Calculated properties

We ran BEEF-vdW on Cu substituting for Sn in Sn2TiO4 in P42/mbc (1 in 8) and found that its theoretical widest DOS gap near the Fermi level E$_{F}$ is 1.260 eV and its theoretical E$_{LUMO}$ − E$_{HOMO}$ is 0.000 eV. Experiment gives Sn2TiO4 (P42/mbc) an optical gap of 1.5 eV (roughly, the onset of the photovoltage, at an unstated temperature, by surface photovoltage spectroscopy, on a powder).
When the (010) surface of MgCd4Se2Te3 in Cm (6.7 Å film) is calculated with r²SCAN, the theoretical lowest direct bandgap is 2.073 eV.
We ran PBEsol on a Ti$_\text{Cd}$ center in wurtz-stannite Cu$_{2}$CdSiS$_{4}$ (1 in every 4 substituted) (remark: doubtful) and found that its theoretical widest DOS gap near the Fermi level E$_{F}$ is 0.721 eV. In experiments on undoped Cu2CdSiS4 (wurtz-stannite, Pmn21), the band gap is 2.45 eV (300 K, indirect).
We ran r²SCAN+D3(BJ)-ATM on a Cd$_\text{Ag}$ center in AgCN$_{4}$H$_{4}$ in P-1 (1 in every 4 substituted) and found that its substitution energy E$_{sub}$ is 0.4 eV.
When Nb substituting for Ta in TiTaCo5Pt in Pmm2 (1 in 4) is calculated with PBEsol, the mean density of states in a window of roughly ±0.4 eV centred on E$_{F}$ is 1.067 states/eV per atom.
When the (010) surface of WCrO4 in Cmmm (10.0 Å film) is calculated with PBEsol (remark: not the ground state), the surface formation energy is 0.9 J/m².
We ran HSE06 on a (100)-cut slab of MnCo$_{4}$Ni$_{4}$ (with a thickness of about 11 Å, orientation given in the ordered crystal's own axes) (remark: doubtful) and found that its work function is 4.0 eV.
When HfMoN$_{2}$ in Pnma is calculated with PET-OMat-S (machine-learned potential) (remark: without LO-TO splitting), the highest optical phonon frequency at Γ is 683 cm^-1.
We ran mBEEF on Y$_{3}$LuSi$_{4}$ in Cm and found that its mean atomic volume is 21 Å³/atom.
We ran r²SCAN on a (100)-cut slab of Hf$_{2}$IrSi$_{2}$ (roughly 8 angstroms thick, using the ordered phase's crystallographic axes, outermost iridium atoms replaced by ruthenium) and found that its mean density of states in a window of roughly ±0.2 eV centred on E$_{F}$ is 0.548 states/eV per atom.
We ran HSE06 on an In$_\text{Pd}$ center in CaPdRuGe$_{2}$ in I-4m2 (1 in every 5 substituted) and found that its mean density of states in a window of roughly ±0.4 eV centred on E$_{F}$ is 0.351 states/eV per atom.
We ran HISS on a (0001)-cut slab of Sc$_{2}$Ni$_{6}$Si (roughly 11 angstroms thick, using the ordered phase's crystallographic axes, outermost nickel atoms replaced by platinum) and found that its work function is 4.6 eV.
We ran HSE03 on AuSn$_{4}$Sb$_{5}$ in Fmmm and found that its theoretical E$_{gap}$ is 0.0 eV.
When a (100)-cut slab of MoRu$_{2}$Ni (~8 Å slab cut parallel to {11-20} of the hexagonal parent structure, with Pt occupying the outermost Ni sites) is calculated with HSE06, the mean density of states in a window of roughly ±0.2 eV centred on E$_{F}$ is 0.628 states/eV per atom.
We ran PBEsol on NbPd$_{3}$ in P6$_{3}$/mmc and found that its bulk modulus B$_{0}$ is 225 GPa.
When a Sn$_\text{P}$ center in MgIn$_{2}$P$_{2}$ in P6$_{3}$/mmc (1 in every 16 substituted) is calculated with r²SCAN+SOC, the mean density of states in a window of roughly ±0.4 eV centred on E$_{F}$ is 0.116 states/eV per atom.
We ran r²SCAN on Mn$_{4}$Pt$_{2}$CuAg in C222 (remark: not the ground state) and found that its mean density of states in a window of roughly ±0.4 eV centred on E$_{F}$ is 0.414 states/eV per atom, its spin polarization near E$_{F}$ is -33.46 %, its isotropic shear modulus μ (Hill approximation) is 45.05 GPa, its VRH-averaged elastic modulus E is 121.3 GPa, its maximum local spin moment is 4.167 μB and its excess enthalpy over a mechanical mixture of I-4m2 Mn$_{2}$PtCu and I-4m2 Mn$_{2}$PtAg is 10.93 meV/atom.
When a neutral Va$_\text{Ta}$ center (4-fold site) in T2-Ta$_{5}$B$_{2}$Si in I4/mcm (32-atom supercell) is calculated with r²SCAN, the mean radial displacement of the defect's first coordination shell (positive outward) is 0.062 angstrom and the maximum host-atom displacement Δr$_{max}$ is 0.123 angstrom.
We ran rVV10 on a neutral N$_\text{i}$ center in ScHf$_{3}$Te$_{8}$ in C2/m (24-atom supercell) and found that its mean density of states in a window of roughly ±0.4 eV centred on E$_{F}$ is 0.395 states/eV per atom.
When Nb$_{3}$WMn$_{8}$ in P3m1 is calculated with r²SCAN, the a-axis lattice constant is 4.758 angstrom and the unit-cell parameter c is 7.779 angstrom.
We ran r²SCAN on the (100) surface of Cr$_{4}$Ru in I4/m (6.4 Å thick film) and found that its work function is 4.3 eV.
When YAgSn2Se4 in P2/m is calculated with r²SCAN, the a-axis lattice constant is 7.137 angstrom, the cell parameter along the b axis is 4.170 angstrom and the unit-cell parameter c is 7.362 angstrom.
We ran OFR2 on an Ir$_\text{Pt}$ center in Y$_{5}$Pt$_{2}$Ag in Fmmm (1 in every 8 substituted) and found that its mean density of states in a window of roughly ±0.4 eV centred on E$_{F}$ is 0.983 states/eV per atom.
When the (10-10) surface of Ti$_{3}$Mo$_{3}$Ge$_{2}$Si in P-62m (12.0 Å thick film) is calculated with r²SCAN, the surface formation energy is 2.2 J/m².